First-principles data

| formula | space group | system | theory | remark | result | expt. |
|---|---|---|---|---|---|---|
| ZnSr2NAs | P21/m, no. 11 | - | PET-MAD-S 1.6 (machine-learned potential) | - | E_form -1.02 eV per atom | - |
| Fe2Ce5B6 | R-3m, no. 166 | neutral cerium monovacancy (VCe) (14-fold site), 52-atom cell, from the pure elements | MACE-MPA-0 (machine-learned potential) | doubtful: it relaxed to a cell whose proportions differ from the given one's by over 8% | defect formation energy 0.84 eV | - |
| Y2Pt10AlGa3 | Amm2 | - | r²SCAN | - | D_calc 15.39 g cm⁻³; average nearest-neighbor distance 2.668 Å; cell parameter a 5.811 Å; unit-cell parameter b 5.811 Å; lattice constant c 15.11 Å; average bond length from Al to its 12 closest atoms 2.711 Å | - |
| Cd2Hg2STe3 | R3m | - | Stillinger-Weber (force field) | - | shear modulus (VRH average) 19.12 GPa; Young's modulus E in the Hill approximation 50.54 GPa; elastic stiffness constant C11 76.07 GPa; elastic stiffness constant C12 35.70 GPa; elastic stiffness constant C13 31.31 GPa; elastic stiffness constant C33 77.04 GPa | - |
| Au7Ca | Fm-3m, no. 225 | neutral calcium monovacancy (VCa), 32-atom cell | r²SCAN | - | density of states within about 0.4 eV of the Fermi energy 0.335 states/eV per atom | - |
| ZnRh2Ta(100) | I4/mmm, no. 139 | 10.2 Å film | HISS+SOC | - | work function 4.53 eV | - |
| RhAg2Br6 | P-31m, no. 162 | neutral bromine monovacancy (VBr), 27-atom cell, from the pure elements | LDA | - | defect formation energy 2.06 eV | - |
| RuLiRbF6 | P312, no. 149 | - | SevenNet-0 (machine-learned potential) | - | cell volume per atom 17.0 Å³/atom | - |
| NiAg2Sr2O2Se2(100) | I4/mmm, no. 139 | 7.9 Å film | HSE06 | doubtful | computed energy band gap 0.64 eV | - |
| BiBr3 (bismuth(III) bromide) | R-3, no. 148 | - | PET-OMAD-S+D3(BJ) (machine-learned potential) | - | cell volume per atom 32.0 Å³/atom | BiBr3 (C2/m): volume 36.37 Å³/atom (diffraction) |
| brownmillerite In2Sr2O5 | - | phosphorus replacing oxygen (PO) (site 1 of 3), 1 in 20 | evGW@r2SCAN | - | computed E_gap (HOMO-LUMO) 1.455 eV | - |
| WUC2 | Pnma, no. 62 | rhenium replacing tungsten (ReW), 12.5% Re | PBEsol | - | density of states within about 0.4 eV of the Fermi energy 0.956 states/eV per atom | - |
| Ga2Nb2Ti(101) | P4/mbm, no. 127 | 12.4 Å film | mBEEF | - | density of states within about 0.2 eV of the Fermi energy 0.768 states/eV per atom | - |
| WHfS4(100) | P21, no. 4 | 16.9 Å film | PBEsol | - | surface energy 0.62 J m-2 | - |
| CuLaCa2(110) | P4mm, no. 99 | 10.2 Å film | r²SCAN | - | work function 2.85 eV | - |
| TaGaBa4O8 | Cmmm, no. 65 | - | r²SCAN | - | E_form -2.98 eV per atom | - |
| Cu3Co(010) | C2/m, no. 12 | 4.9 Å film | HSE06 | - | density of states within about 0.2 eV of the Fermi energy 0.338 states/eV per atom; largest local magnetic moment (spin contribution) 2.021 μB | - |
| CdSe (cadmium(II) selenide) | P42/mnm, no. 136 | (101) face, 11.2 Å film | HSE06 | - | average nearest-neighbor distance 2.585 Å; distance between the top and bottom atomic planes of the slab 9.492 Å; shortest interatomic distance 2.546 Å | - |
| Ni2HfSi2 | I4/mmm, no. 139 | bismuth replacing nickel (BiNi), 25% Bi | N12-SX | - | density of states within about 0.4 eV of the Fermi energy 0.329 states/eV per atom | - |
| Sn4GeSSe9 | P1, no. 1 | neutral sulfur self-interstitial (S_i), 30-atom cell | PBE0 | doubtful: the moment doesn't fit the electron count, so bands are partly filled on this k-mesh | net μ_spin per cell 1 μB; largest local magnetic moment (spin contribution) 0.145 μB | - |
| Pt5CaSb | P-1, no. 2 | - | PBEsol | - | cell parameter a 5.277 Å; unit-cell parameter b 5.351 Å; lattice constant c 10.62 Å | - |
| BiIn3Au3Sb2(11-20) | P3m1, no. 156 | 4.6 Å film | PBEsol | - | surface energy 0.55 J m-2 | - |
| φ-In2Ag | - | iridium replacing indium (IrIn), 1 in 16 | r²SCAN | - | density of states within about 0.4 eV of the Fermi energy 0.371 states/eV per atom | - |
| Rb2KAs | P63/mmc | (0001) surface, 10.7 Å film | PBEsol | - | surface energy 0.17 J m-2 | - |
| ZnCd3S2Se2(010) | Amm2, no. 38 | 5.3 Å film | TASK | - | E_vac − E_CBM 2.72 eV | - |
| VMo4Si3 | I4/mcm | (101) surface, 10.7 Å film | HSE06 | - | computed energy band gap 0.00 eV | - |
| Sn7Ge6Si3 | P3m1, no. 156 | arsenic replacing tin (AsSn) (site 5 of 7), 1 in 21 | r²SCAN | - | cell parameter a 4.236 Å; lattice constant c 28.08 Å; average distance from the dopant site to its 4 nearest neighbors 2.582 Å; lattice volume change on a per-atom basis -0.591 % | - |
| NiCo5Fe6 | P-3m1, no. 164 | - | EAM (force field) | - | elastic stiffness constant C44 56.47 GPa; Poisson's ratio (Hill) 0.339; longitudinal sound speed in the polycrystalline material 5.609 km s⁻¹; polycrystalline transverse sound velocity 2.766 km s⁻¹; Debye temperature from elastic constants 410.8 K | - |
| BaHOBr | Pnma, no. 62 | - | PBEsol | - | E_form -2.11 eV per atom | - |
| Ga2InCa5 | Fmmm, no. 69 | neutral indium self-interstitial (In_i), 32-atom cell | r2SCAN+SOC | - | density of states within about 0.4 eV of the Fermi energy 0.647 states/eV per atom | - |
| Ag2LaSrGe2 | P-3m1, no. 164 | - | HSE06 | - | computed energy band gap 0.00 eV | - |
| Zn6Au2Ca3Sr | Pm, no. 6 | - | LDA | - | density of states within about 0.4 eV of the Fermi energy 0.567 states/eV per atom | - |